Simulation summary

## Ruddlesden-Popper Ba$_{2}$ZrO$_{4}$ in I4/mmm, -3% biaxial strain parallel to (001)
rigid-ion Morse (force field) results
V/N: 16.3 Å^3/atom
measured: unstrained Ba2ZrO4 (I4/mmm): volume 17.16 Å³/atom (diffraction)

## ordered CuGa$_{0.25}$Al$_{0.75}$ in P4/mmm
DFT-r2SCAN results
V/N: 13.2 Å^3/atom

## PbSn$_{2}$S$_{3}$ in P$\bar{3}$m1
DFT-r2SCAN results
V/N: 25.2 Å^3/atom

## InGa$_{3}$P$_{3}$Sb in R3m
r2SCAN+SOC results
V/N: 23.7 Å^3/atom

## HfNi2Si2 in I4/mmm
PET-MAD-S 1.6 (machine-learned potential) results
V/N: 13.3 Å^3/atom

## CuHfN$_{2}$ in I4$_{1}$/amd
DFT-PBEsol results
V/N: 11.2 Å^3/atom

## ordered MgS$_{0.5}$Te$_{0.5}$ in R3m
WC results
V/N: 27.6 Å^3/atom

## Ti$_{4}$ZnCoN$_{2}$ in Amm2
DFT-r2SCAN results
V/N: 12.0 Å^3/atom